DFT results

According to PBE0, matlockite (lead chlorofluoride) has a total magnetic moment per atom of 0.00 μB per atom.
According to hybrid DFT (HSE06), Al1 Li1 O6 Si2 in C222, #21 has a theoretical direct gap Eg^dir of 7.19 eV.
At the r²SCAN+rVV10 level, β-LiAsSe₂ shows a theoretical energy gap of 0.79 eV. As measured, it has a band gap of 1.11 eV (powder).
According to an optimally tuned hybrid (PBE-based), GaOCl in Pca21 has a short-range HFX fraction αSR (tuned) of 47.5 % and a Wannier spread Ω of the orbital used for tuning of 1.30 Å².
At the DFT (PBE) level, Cl7 Mn2 Rb3 in I4/mmm, #139 shows a V/N of 28.4 A^3/atom. Experimentally, it has a volume of 28.21 Å³/atom (diffraction).
At the the learned potential PET-MAD level, Be1 Ir1 Nb1 in P6̄2m, #189 shows a MLIP energy of the lowest competing structure found relative to the crystal (both relaxed with the same MLIP) of 50 meV/atom.
According to hybrid DFT (HSE06), In2 Na5 Te6 in Cmc2₁, #36 has a theoretical direct gap Eg^dir of 1.71 eV.
At the r²SCAN+rVV10 level, Ba1 Pd1 S2 in Cmcm, #63 shows a mass density of 5.05 g/cm3 and a cohesion energy of 4.65 eV atom⁻¹.